Si2CGe (space group Pmc21), (110) surface, 6.0 Å film | DFT (PBE) | surface energy per unit area: 0.86 J m-2
HfTaC2 (space group R-3m), neutral Hf antisite on the Ta site (Hf_Ta), vs. pure elements, 28 atoms/cell | MACE-MPA-0 (machine-learned potential) | energy of formation: -0.57 eV
In2PAs (space group R3m), neutral vacancy on the As sublattice (V_As), biaxially strained by +3% in the (0001) plane ({111} in cubic notation), cell of 28 atoms, elemental reference states | SevenNet-l3i5 (machine-learned potential) | energy of formation: 2.27 eV
CdZnO2 (space group R3m), (11-20) facet, 3.4 Å thick | PBE+D3(BJ) | E_vac − E_VBM: 5.60 eV
Mg4S3Te (space group P3m1), I on the Te site (I_Te), 1 out of 4 | DFT (PBEsol) | ΔE_sub: 0.73 eV
caesium calcium bromide (space group P63/mmc), neutral vacancy on the Ca sublattice (V_Ca), 30-site supercell | hybrid DFT (HSE06) (remark: doubtful: the cell's symmetry or starting geometry may have kept it from a lower structure) | theoretical width of the largest electronic gap close to E_F: 4.751 eV | theoretical energy separation between the highest filled and lowest empty states: 0.314 eV | highest spin moment of any atom: 0.241 μB
Sb4SSeTe4, Zn on the Sb site (Zn_Sb) (site 4 of 4) in a sheet, 1 out of 8 | DFT-LDA (remark: doubtful) | work function Φ: 5.62 eV
ε-indium sulphide, (10-11) facet, 5.5 Å thick | PBE+D3 (remark: doubtful: it includes the strain energy of another functional's geometry) | surface energy per unit area: 0.47 J m-2
NaCuSe (space group P4/nmm) | DFT (r2SCAN) | lattice constant a: 4.049 Å | length of lattice vector c: 6.811 Å | ρ_calc: 4.923 g/cm³ | mean nearest-neighbour distance: 2.678 Å | minimum nearest-neighbour distance: 2.534 Å; vs experimental value: a = 4.1, c = 6.82 Å (diffraction)
Pd4GeSi3 (space group Pm), Sb on the Si site (Sb_Si) (site 2 of 3), -3% biaxial strain in the (010) plane (indexed on the ordered cell), 16.7% Sb doping | LAK | DOS near E_F (about ±0.4 eV): 0.282 states/eV per atom
Mo3Al (space group Immm), (010) facet, 6.6 Å thick | DFT-LDA (remark: doubtful: it includes the strain energy of another functional's geometry) | surface energy per unit area: 2.79 J m-2
Cs2ZrBr3I3 (space group R3m), neutral Cs vacancy (site 2 of 2), 36-atom cell | DFT (r2SCAN) | average nearest-neighbor outward relaxation at the defect site: 0.050 Å | maximum displacement of a host atom from its unrelaxed position: 0.114 Å
SrGaAl (space group P-6m2), (11-20) facet, 6.6 Å thick | PET-MAD-S 1.6 (machine-learned potential) | surface energy per unit area: 1.07 J m-2
TiSn2S6, sheet | rev-vdW-DF2 | electron affinity (EA): 5.97 eV
ZrTiGe2Si2 (space group C2), (100) surface, 8.7 Å film | DFT-LDA | work function Φ: 4.28 eV
TaPbS2 (space group P-6m2) | MS2 (remark: doubtful) | DOS near E_F (about ±0.4 eV): 0.280 states/eV per atom